{"compound": "rhombohedral Sb", "space_group": "R-3m", "system": "-1% biaxial strain in the (0001) plane", "method": "SevenNet-0 (machine-learned potential)", "remark": "without LO-TO splitting", "maximum zone-center phonon frequency (no LO-TO splitting) [cm^-1]": 140, "observed": "unstrained Sb (R-3m): highest zone-centre phonon 150.8 cm⁻¹ (single crystal, 290 K, femtosecond pump-probe reflectivity)"}
{"compound": "Zn2STe", "space_group": "R3m", "system": "uniaxial [0001] strain of +2.25%, laterally clamped", "method": "r2SCAN", "remark": "without LO-TO splitting", "maximum zone-center phonon frequency (no LO-TO splitting) [cm^-1]": 282}
{"compound": "In4AlAsSb4", "space_group": "R-3m", "method": "PET-OMAD-S (machine-learned potential)", "remark": "without LO-TO splitting", "maximum zone-center phonon frequency (no LO-TO splitting) [cm^-1]": 178}
{"compound": "AgHf2Sb3", "space_group": "P-4m2", "method": "PET-OMat-S (machine-learned potential)", "remark": "without LO-TO splitting", "maximum zone-center phonon frequency (no LO-TO splitting) [cm^-1]": 165}
{"compound": "BeNi", "space_group": "Pm-3m", "system": "+1.6% biaxial strain in the (001) plane", "method": "PET-MAD-S 1.6 (machine-learned potential)", "remark": "without LO-TO splitting", "maximum zone-center phonon frequency (no LO-TO splitting) [cm^-1]": 484}
{"compound": "Pd3Cu3Sn2", "space_group": "R-3m", "method": "MACE-MPA-0 (machine-learned potential)", "remark": "without LO-TO splitting", "maximum zone-center phonon frequency (no LO-TO splitting) [cm^-1]": 174}
{"compound": "CoAl2", "space_group": "P-3m1", "system": "at 8 GPa", "method": "PBEsol", "remark": "without LO-TO splitting", "maximum zone-center phonon frequency (no LO-TO splitting) [cm^-1]": 391}
{"compound": "Al3P3N8", "space_group": "R-3m", "method": "PET-OMAD-S (machine-learned potential)", "remark": "without LO-TO splitting", "maximum zone-center phonon frequency (no LO-TO splitting) [cm^-1]": 968}
{"compound": "famatinite Ga3AlAs4", "method": "PET-OMat-S (machine-learned potential)", "remark": "without LO-TO splitting", "maximum zone-center phonon frequency (no LO-TO splitting) [cm^-1]": 343}
{"compound": "Li7Mg", "space_group": "P-6m2", "method": "MEAM (force field)", "remark": "without LO-TO splitting", "maximum zone-center phonon frequency (no LO-TO splitting) [cm^-1]": 260}
{"compound": "HfCo2", "space_group": "Fd-3m", "system": "P = 12 GPa", "method": "LDA", "remark": "without LO-TO splitting", "maximum zone-center phonon frequency (no LO-TO splitting) [cm^-1]": 377}
{"compound": "La4InSnPb4", "space_group": "P4/m", "method": "PBE", "remark": "without LO-TO splitting", "maximum zone-center phonon frequency (no LO-TO splitting) [cm^-1]": 128}